crystal	space group	system	theory	remark	result	observed
SrMg$_{3}$TiN$_{4}$	#8	at a temperature of 600 K	DFT-r2SCAN	-	lattice thermal conductivity κ$_{L}$ in the a direction 3.8 W/(m K); κ$_{L}$,b 6.0 W/(m K); κ$_{lat}$ (c axis) 3.5 W/(m K)	-
low-temperature monoclinic BaBiO$_{3}$	#14	-	DFT-r2SCAN	without LO-TO splitting	highest Γ-point phonon frequency 568 1/cm	BaBiO3 (monoclinic distorted perovskite, C2/m): highest zone-centre phonon = 570 cm⁻¹ (Raman scattering)
HgCdTe$_{2}$	#8	holes	r²SCAN + SOC	The undoped crystal's own electrons and holes change the coefficient by 10 μV/K or more up to 10¹⁸ per cm³ at 300 K, up to 10¹⁹ at 600 K and up to 10²⁰ at 900 K, and the second set's often at heavier doping and lower temperature too. Those values, of which some even have their sign reversed, hang on the gap, and on giving electrons and holes the same relaxation time. r2SCAN usually makes a gap too narrow. HSE06 gives these bands a gap of 0.45 eV	highest power factor normalised by the relaxation time at 300 K 4.2 ×10¹⁰ W/(m K² s); highest power factor normalised by the relaxation time at 600 K 12 ×10¹⁰ W/(m K² s); highest power factor normalised by the relaxation time at 900 K 22 ×10¹⁰ W/(m K² s)	-
MgMnSc$_{4}$S$_{8}$	#160	at a temperature of 600 K	DFT-r2SCAN	-	κ$_{L}$ ∥ a (within one 100 nm grain) 1.8 W/(m K); lattice thermal conductivity along the b axis within a single 100 nm grain 1.8 W/(m K); lattice thermal conductivity κ$_{L}$ of an individual 100 nm crystallite along the c axis 1.6 W/(m K)	-